Crystal & Space group & Case & Theory & Remark & Result & observed \\
\hline
D1a Ni$_{4}$Mo & - & - & PET-OMat-S (machine-learned potential) & - & mean atomic volume 11.6 Å^3/atom & volume = 11.66 Å³/atom (diffraction) \\
SrCaPd2Au8 & Imm2 & - & hybrid DFT (HSE06) & - & formation energy -0.50 eV/atom & - \\
CsNa5H4F2 & Cmmm & - & HISS & - & calculated band gap 4.64 eV & - \\
IrTi$_{6}$Sb & Pm-3 & - & PET-OMat-S (machine-learned potential) & - & bulk modulus K 138 GPa & - \\
Cs$_{2}$H$_{2}$FCl$_{3}$ & Fmm2 & - & PET-OMat-S (machine-learned potential) & - & mean atomic volume 29.5 Å^3/atom & - \\
YRu2P2 & I4/mmm & - & SG4 & - & formation energy -1.13 eV/atom & - \\
GaIr$_{2}$Hf & I4/mmm & -0.8% (001) biaxial strain & DFT (r2SCAN) & - & electronic DOS in a window of about ±0.2 eV centered on the Fermi energy 0.218 states/eV per atom; average Fermi velocity 9.201 10⁵ m/s; strain energy 2.200 meV per atom; avg. in-plane stress (+ = tension) -2.768 GPa & - \\
In4GaP5 & Imm2 & - & DFT (PBEsol) & - & calculated band gap 0.68 eV & Ga0.2In0.8P (alloy, F-43m): band gap = 1.54 eV (single crystal, 300 K, direct, absorption) \\
ZrNH & F-43m & - & hybrid DFT (HSE06) & without LO-TO splitting & maximum zone-center phonon frequency (no LO-TO splitting) 1174 cm^-1 & - \\
Cd4PbSTe4 & R3m & - & PET-OMAD-S (machine-learned potential) & - & mean atomic volume 34.1 Å^3/atom & - \\
MoTaSi$_{3}$C$_{5}$ & R3m & - & SG4 & - & electronic DOS in a window of about ±0.2 eV centered on the Fermi energy 0.373 states/eV per atom & - \\
ScBrI2 & C2/m & at 3 GPa & DSH & - & calculated minimum direct band gap 2.844 eV & - \\